First-principles data

Formula	Space group	System	measured	Method	V/N [A^3/atom]
SnHf3O8	P3m1	-0.8% biaxial strain in the (0001) plane	-	SevenNet-0 (machine-learned potential)	30.1
Bi2RuFeO6	R3, #146	+1% biaxial strain in the (0001) plane	-	MACE-MPA-0 (machine-learned potential)	13.2
TiMoAl4	Amm2	-	-	MACE-MPA-0 (machine-learned potential)	15.4
GeSi3O8	Cmmm, #65	-0.8% biaxial strain in the (001) plane	-	rigid-ion Morse (force field)	8.5
W2MoO9	Cmmm, #65	-2% uniaxial strain along [010]	-	PET-MAD-S 1.6 (machine-learned potential)	14.7
YCl3	P6_3/m, #176	at 1 GPa	YCl3 (C2/m) at ambient pressure: volume 31.05 Å³/atom (diffraction)	MACE-MPA-0 (machine-learned potential)	24.1
Zr3TiSe8	Amm2	-	-	PBE	29.5
Cd2Sn2STe3	Pmmm, #47	-	-	PBEsol	26.9